DFT results

cubic RuCuAl in F-43m, cubic by r²SCAN => a-axis lattice constant 5.629 angstrom
AlGa3Sb4 in P-43m, In substituting for Al, 1 in 4 by GGA-PBE => a-axis lattice constant 6.251 angstrom, avg. dopant–NN distance (4 neighbors) 2.830 angstrom, atomic volume change ΔΩ/Ω0 1.733 %
orthorhombic SnSiO4 in C222_1, orthorhombic, Al_Sn defect, 1/4 substitution by GGA-PBEsol => a-axis lattice constant 7.397 angstrom, unit cell dimension b 7.333 angstrom, unit cell dimension c 7.345 angstrom, avg. dopant–NN distance (4 neighbors) 1.749 angstrom, atomic volume change ΔΩ/Ω0 2.178 %
hexagonal ZrNb3B8 in P6/mmm, hexagonal by r²SCAN => a-axis lattice constant 6.235 angstrom, unit cell dimension c 3.377 angstrom
cubic Ge3N4 in I-43d, cubic, S_N defect, 1/16 substitution by GGA-PBEsol => a-axis lattice constant 6.953 angstrom, avg. dopant–NN distance (3 neighbors) 2.254 angstrom, atomic volume change ΔΩ/Ω0 5.165 %
trigonal MgAl2 in P-3m1, trigonal by GGA-PBEsol => a-axis lattice constant 2.976 angstrom, unit cell dimension c 14.22 angstrom
rhombohedral Ga2TeSe in R3m, rhombohedral, Bi_Se defect, -1.2% biaxial strain in the (0001) plane (indexed on the ordered cell), 1 in 7 by rev-vdW-DF2 => a-axis lattice constant 3.913 angstrom, unit cell dimension c 24.64 angstrom, avg. dopant–NN distance (3 neighbors) 2.710 angstrom, atomic volume change ΔΩ/Ω0 -0.699 %
Ga3Al2AsSb4 in Imm2 by GGA-PBEsol => a-axis lattice constant 4.280 angstrom, unit cell dimension b 4.284 angstrom, unit cell dimension c 30.09 angstrom, mass density 4.967 g/cm^3, avg. NN distance rNN 2.602 angstrom, minimum interatomic distance 2.516 angstrom
tetragonal W4Re3 in I4mm, tetragonal, Ta_W defect (site 2 of 4), 25% Ta-doped by LDA => a-axis lattice constant 3.124 angstrom, unit cell dimension c 22.02 angstrom, avg. dopant–NN distance (8 neighbors) 2.744 angstrom, atomic volume change ΔΩ/Ω0 1.410 %
trigonal GaAlNP in P3m1, trigonal, O_N defect (next to 4 Ga), biaxial ε∥ = +0.8% on (0001), 12.5% O by GGA-PBE => a-axis lattice constant 3.548 angstrom, unit cell dimension c 11.65 angstrom, avg. dopant–NN distance (4 neighbors) 2.165 angstrom, atomic volume change ΔΩ/Ω0 -0.099 %
trigonal ScAgSn in P31m, trigonal, In_Sn defect (next to 6 Ag and 3 Sc), 1/9 substitution by r²SCAN => a-axis lattice constant 7.152 angstrom, unit cell dimension c 4.324 angstrom, avg. dopant–NN distance (9 neighbors) 2.877 angstrom, atomic volume change ΔΩ/Ω0 -0.116 %
zinc-blende InSb in F-43m, Pb substituting for In, 1 in 16 by r²SCAN => a-axis lattice constant 6.587 angstrom, avg. dopant–NN distance (4 neighbors) 2.981 angstrom, atomic volume change ΔΩ/Ω0 1.341 %
PtCu2 in I4/mmm by r²SCAN => a-axis lattice constant 2.784 angstrom, unit cell dimension c 9.907 angstrom, mass density 13.93 g/cm^3, avg. NN distance rNN 2.523 angstrom, minimum interatomic distance 2.476 angstrom
rhombohedral AgNaBr2 in R-3m, rhombohedral by GGA-PBEsol => a-axis lattice constant 4.144 angstrom, unit cell dimension c 19.67 angstrom
ZrSn3O8 in Immm, Si substituting for Sn (site 2 of 2), 1 in 6 by r²SCAN => a-axis lattice constant 6.323 angstrom, unit cell dimension b 6.675 angstrom, unit cell dimension c 6.708 angstrom, avg. dopant–NN distance (6 neighbors) 1.866 angstrom, atomic volume change ΔΩ/Ω0 -4.595 %
monoclinic NbAsP in C2/m, monoclinic, Se_P defect, 1/12 substitution by GGA-PBEsol => a-axis lattice constant 9.160 angstrom, unit cell dimension b 3.334 angstrom, unit cell dimension c 7.594 angstrom, mean dopant–nearest-neighbour distance 2.396 angstrom, atomic volume change ΔΩ/Ω0 0.824 %
Mg2NCl in R-3m by GGA-PBEsol => a-axis lattice constant 3.286 angstrom, unit cell dimension c 17.78 angstrom [measured: a = 3.299, c = 17.857 Å (powder X-ray diffraction)]
zinc blende CdSe, Ag_Cd defect, 1/16 substitution by GGA-PBE => a-axis lattice constant 6.188 angstrom, avg. dopant–NN distance (4 neighbors) 2.640 angstrom, atomic volume change ΔΩ/Ω0 -0.660 %
tetragonal GaBi in P4/nmm, tetragonal by GGA-PBEsol => a-axis lattice constant 4.675 angstrom, unit cell dimension c 4.705 angstrom, mass density 9.003 g/cm^3, avg. NN distance rNN 2.955 angstrom, minimum interatomic distance 2.955 angstrom
tetragonal WMoO6 in P4mm, tetragonal, Ta_Mo defect, 1/4 substitution by GGA-PBE => a-axis lattice constant 5.346 angstrom, unit cell dimension c 4.055 angstrom, avg. dopant–NN distance (5 neighbors) 1.936 angstrom, atomic volume change ΔΩ/Ω0 0.545 %
B20 CoSi in P213 by r²SCAN => a-axis lattice constant 4.383 angstrom, mass density 6.864 g/cm^3, avg. NN distance rNN 2.294 angstrom, minimum interatomic distance 2.294 angstrom [measured: a = 4.447 Å (FeSi type (B20), X-ray diffraction), density 6.57 g/cm³]
monoclinic Ge6Si in Cm, monoclinic, As_Si defect (site 2 of 2), 1/6 substitution by GGA-PBE => a-axis lattice constant 7.041 angstrom, unit cell dimension b 4.072 angstrom, unit cell dimension c 23.23 angstrom, avg. dopant–NN distance (4 neighbors) 2.558 angstrom, atomic volume change ΔΩ/Ω0 0.962 %
trigonal Ag4BrI3 in P3m1, trigonal, Te_I defect (site 1 of 3), 1/12 substitution by GGA-PBEsol => a-axis lattice constant 4.486 angstrom, unit cell dimension c 14.74 angstrom, avg. dopant–NN distance (4 neighbors) 2.657 angstrom, atomic volume change ΔΩ/Ω0 -0.820 %
PtSiSe2TeS in Cm by PBE+D3(BJ) => a-axis lattice constant 12.72 angstrom, unit cell dimension b 3.627 angstrom, unit cell dimension c 6.259 angstrom, mass density 7.129 g/cm^3, avg. NN distance rNN 2.440 angstrom, angle between the a and c axes of the conventional cell 119.3 deg